HSE06 gives Rb2LiVO4 in Cmc21 a calculated E_gap of 5.62 eV. In the lab, it shows an optical gap of 3.8 eV (at an unstated temperature, by diffuse reflectance, on a polycrystalline sample).

HSE06 gives cubic BiBa2SbO6 a calculated E_gap of 2.70 eV.

r²SCAN+rVV10 predicts that Hg7P4Cl6 in Pa-3 has a calculated E_gap of 2.35 eV.

HSE06 gives Sm3ReO8 in P21/c (remark: 4f levels left out) a calculated E_gap of 3.05 eV.

HSE06 gives Nb2NiSe6 in P-3m1 a calculated E_gap of 0.00 eV.

r²SCAN+rVV10 predicts that Cu4Br3Cl in P-43m has a calculated E_gap of 0.90 eV.

r2SCAN gives NiThGe in P63/mmc a calculated E_gap of 0.00 eV.

an optimally tuned hybrid with spin-orbit coupling gives ReLiO2F4 in P-421m a calculated E_gap of 6.53 eV.

DD-r²SCANH predicts that Mg7(HPO4)4(PO4)2 in P-1 has a calculated E_gap of 9.72 eV.

r²SCAN+rVV10 gives AuRaAs in P-6m2 a calculated E_gap of 0.00 eV.

HSE06 predicts that LaLiO2 in P21/c has a calculated E_gap of 5.19 eV.

HSE06 predicts that GaCd2BiO6 in R3 has a calculated E_gap of 1.11 eV.

HSE06 gives BiRb2F5 in Cmcm a calculated E_gap of 6.57 eV.

r2SCAN gives CeAl4C4 in I4/m a calculated E_gap of 0.59 eV.

HSE06 gives SrCd2Br6 in Pbcn a calculated E_gap of 3.38 eV.

LDA predicts that SbO(PO4) in C2/c has a calculated E_gap of 3.11 eV.